Calculated properties

Measurements on WO3 (P4/ncc) find a volume of 13.74 Å³/atom (diffraction). According to PET-OMat-S (machine-learned potential), alpha-WO3 (space group P4/ncc) has a volume of 14.3 Å³ per atom.
At the DFT (PBEsol) level, ordered Hf0.8Zr0.2C (space group C2/m) shows a volume of 12.3 Å³ per atom.
At the DFT (PBE) level, Zn8Se2TeS5 (space group Pm) shows a volume of 22.0 Å³ per atom.
According to EAM (force field), CoPtAuCu (space group Pmm2) has a volume of 13.4 Å³ per atom.
At the DFT (PBE) level, ZrBe5 (space group R32) shows a volume of 11.7 Å³ per atom.
Measurements on C (Fd-3m) find a volume of 5.67 Å³/atom (diffraction). According to DFT-LDA, C (space group R-3m) has a volume of 8.9 Å³ per atom.
Experimentally, CoB (Pnma) has a volume of 7.86 Å³/atom (diffraction). At the DFT-LDA level, CoB (space group Pnma) shows a volume of 7.3 Å³ per atom.
At the DFT (PBEsol) level, HfZrTaN3 (space group C2) shows a volume of 11.2 Å³ per atom.